LDA predicts that B1 lithium chloride ((111) plane strained biaxially by +2%) (remark: without LO-TO splitting) has a maximum zone-center phonon frequency (no LO-TO splitting) of 210 1/cm. Experimentally, LiCl (Fm-3m) has a highest zone-centre phonon of 201 cm⁻¹ (film, far-infrared transmission).

SCAN predicts that Cd4 Hf1 O8 Sn1 (#10) has a m$_{e}$* of 0.21 m₀.